Cu2SiSe3 [P21/c], (001) biaxial strain, ε = -1.5%
functional: PBEsol
a-axis lattice constant: 6.243 angstrom
unit-cell edge length b: 6.326 angstrom
unit cell dimension c: 13.50 angstrom
mass density: 5.480 g/cm³
average nearest-neighbor distance: 2.324 angstrom
shortest center-to-vertex distance in the Si coordination polyhedron: 2.257 angstrom
expt.: unstrained Cu2SiSe3 (β, monoclinic, Cc): density = 5.15 g/cm³

W2NbS3Te2Se [Cm]
functional: LDA
remark: doubtful: it includes the strain energy of another functional's geometry
ΔE_f: -0.72 eV atom⁻¹

ordered Nb0.5Ta0.5 [Cmmm]
functional: MACE-MPA-0 (machine-learned potential)
volume per atom: 18.3 Å^3/atom

ScIn3AlN5 [Imm2], +3% biaxial strain in the (001) plane
functional: DSH
theoretical direct band gap: 1.830 eV

CrZrP [Pnma]
functional: PBEsol
DOS within ~0.4 eV of E_F: 0.775 states/eV per atom
G_Hill: 107.3 GPa
Young's modulus (Voigt–Reuss–Hill average): 269.0 GPa
highest spin magnetic moment among all atomic sites: 1.246 Bohr magnetons
Poisson's ratio ν_H in the Hill approximation: 0.253
polycrystalline longitudinal elastic wave velocity v_l: 6.974 km/s

Mn4YBaP4 [P4/mmm], at 3 GPa
functional: HSE06
net spin moment: 1.68 μ_B/atom

BiScTe [P4/nmm]
functional: PBEsol
bulk modulus: 65 GPa

SbSe2 [C2/m], (001) biaxial strain, ε = +2%
functional: HSE06+D3
remark: doubtful: the result may have an error that comes from the set-up or the analysis
longest Se bond length in the first coordination shell: 2.893 angstrom

Sc6O [P-31m]
functional: M06-SX
theoretical energy band gap: 0.00 eV

C10H14O4Pt [P-1], (001) biaxial strain, ε = -0.8%
functional: HSE06+D3
volume per atom: 9.2 Å^3/atom
expt.: unstrained C10H14O4Pt (P-1): volume = 9.54 Å³/atom (200 K, diffraction)

TiS2 [R-3m], at 3 GPa
functional: HSE06+D3(BJ)
remark: doubtful
theoretical direct band gap: 1.156 eV

NbPSe [P4/nmm]
functional: r2SCAN
DOS within ~0.2 eV of E_F: 0.489 states/eV per atom
G_Hill: 22.29 GPa
Young's modulus (Voigt–Reuss–Hill average): 57.19 GPa
C11: 151.3 GPa
C12: 63.95 GPa
C13: 13.33 GPa

SnGe2Br6 [C2/m]
functional: HSE06
theoretical energy band gap: 2.62 eV

PbCuSr [P63/mmc]
functional: PET-OMAD-S (machine-learned potential)
remark: doubtful: it relaxed to a cell whose proportions differ from the given one's by over 8%
G_Hill: 10.27 GPa
Young's modulus (Voigt–Reuss–Hill average): 28.06 GPa
C11: 67.55 GPa
C12: 56.28 GPa
C13: 28.95 GPa
C33: 26.86 GPa

Hf3VNi4 [P4/mmm]
functional: LDA
remark: doubtful
minimum optical phonon frequency ω_min at the Γ point (imaginary modes negative): 48.71 1/cm

Sc2In3Al2N7 [I4mm]
functional: PET-OMat-S (machine-learned potential)
volume per atom: 11.5 Å^3/atom